DFT results

monoclinic Ba₂BiTaO₆ in C2/m
functional: r2SCANh
total magnetic moment per atom: 0.00 μ_B/atom

tetragonal Tb₂InGe₂ in P4/mbm
functional: DFT-r2SCAN
cell volume per atom: 22.8 Å3/atom
experiment: volume = 22.50 Å³/atom (120 K, diffraction)

hexagonal Pb in P6₃/mmc
functional: DFT-r2SCAN
cell volume per atom: 31.1 Å3/atom
experiment: Pb (Fm-3m): volume = 30.33 Å³/atom (diffraction)

tetragonal Re₄RuAl₃ in P4/mmm
functional: DFT-PBEsol
formation energy: -0.34 eV atom⁻¹